1. frankdicksonite (BaF<sub>2</sub>): PBE (remark: of the electrons alone, at long wavelengths) refractive index 1.53, Δn 0.000; vs experiment: refractive index 1.4651 (at 2000 nm, 295 K, minimum-deviation prism refractometer)
2. red bronze KMo3O9 in C2/m: optB86b-vdW enthalpy of formation -2.15 eV/atom
3. chalcopyrite CdGeP<sub>2</sub> in I-42d: PBE0 enthalpy of formation -0.17 eV/atom; vs experiment: formation enthalpy -97.2 kJ/mol
4. magnesium silicide Mg<sub>2</sub>Si in Fm-3m: BLYP maximum phonon frequency at Γ with the non-analytical term correction 324 cm^-1, Γ-point LO phonon wavenumber 324 cm^-1; vs experiment: zone-centre LO phonon 350 cm⁻¹ (300 K, free-carrier Drude term subtracted, dispersive Fourier reflection spectroscopy)